{"formula": "CaF2-type PtGa2", "case": "on the lattice of AuGa2", "xc": "WC", "computed E_gap [eV]": 0.00, "experiment": "unstrained PtGa2 (CaF2 type, Fm-3m): band gap 0 eV (a metal, no gap)"}
{"formula": "zinc blende BP", "xc": "PBE0", "computed E_gap [eV]": 2.67, "experiment": "band gap 2.0 eV (300 K)"}